First-principles data

r²SCAN predicts that ScBeSi₂ (I4/mmm) has a logarithmic average phonon frequency ω_log in r2SCAN of 21.1 meV, a London magnetic penetration depth of the defect-free crystal from r2SCAN of 50 nm, a ξ_clean (r²SCAN) of 489 nm, a superconducting gap variation over the Fermi surface (r2SCAN) of 53 % and a λ⟨ω²⟩ (r2SCAN) of 391 meV².
an optimally tuned hybrid (PBE-based) gives NaY(O₂)₂ (Fddd) an optimally tuned α_SR of 38.2 % and a position variance ⟨r²⟩ − ⟨r⟩² of the tuning Wannier function of 1.77 Å².
r²SCAN predicts that NaAlSi₂ (I4̄2d) has a V/N of 20.2 Å^3/atom.
r2SCAN+rVV10 predicts that CaWO₄ (I4₁/amd) has a volumetric mass density of 5.37 g/cm^3, an energy relative to competing phases of 73 meV per atom and an atomization energy per atom of 6.51 eV per atom. Experiment gives CaWO4 (scheelite, I41/a) a density of 6.1 g/cm³ (synthetic).
r2SCAN+rVV10 gives In₃Sn₄P₃S₄ (P1) a V/N of 24.9 Å^3/atom.
r2SCAN+D4 predicts that AcAsTe (Pnma) has a volumetric mass density of 7.68 g/cm^3 and an energy relative to competing phases of -27 meV per atom.
Boltzmann equation in r2SCAN gives rutile SnO2 (P42/mnm) (temperature: 300) an average κ_L at 300 K (BTE, r2SCAN) of 46.14 W/(m K). When SnO2 (P42/mnm) is measured, the thermal conductivity is 0.302 W/(cm K) (ceramic, 310.5 K, 98 wt% SnO2, bulk density 6.56 g/cm3).
r2SCAN+rVV10 predicts that Au3InSb2 (Cmcm) has an α_sol (flat surface) of 24 %, a −ε′/ε″ (633 nm) of 1.10, a reflectance at 633 nm of 78 %, a luminous transmittance in daylight (10 nm film) of 21 %, a ΔR between polarizations at 633 nm of 2 points and a mean imaginary relative permittivity ε″ due to interband transitions in the 800–2500 nm range of 67.9.
at 0 K, the Pockels tensor predicts that K₃NbO(HF₂)F₅ (C2/c) has a maximum r_ij^S of 0.00 pm/V, a maximum clamped n³r/ε (ε along the applied field) of 0.00 pm/V and a constant-strain EO figure of merit n³r in the most favorable direction of 0.0 pm/V.
r2SCAN+rVV10 predicts that SbPSO₇ (P1) has a volumetric mass density of 3.56 g/cm^3 and an atomization energy per atom of 4.67 eV per atom.
r²SCAN gives BiGeSbO₆ (P312) an electron density-of-states effective mass of 0.45 m₀, a m*_e along the lightest axis of 0.37 m₀, an electron effective mass in the heaviest direction of 0.72 m₀, a splitting between the lowest and next conduction bands at the conduction band minimum of 1.76 eV, a hole density-of-states effective mass of 1.04 m₀ and a m_h* along the lightest direction of 0.49 m₀.
r²SCAN predicts that marcasite-type OsSb₂ has an E_f of -0.06 eV per atom. In the lab, OsSb2 (Pnnm) shows a formation enthalpy of -22.2 kJ/mol (powder, high-temperature direct synthesis calorimetry).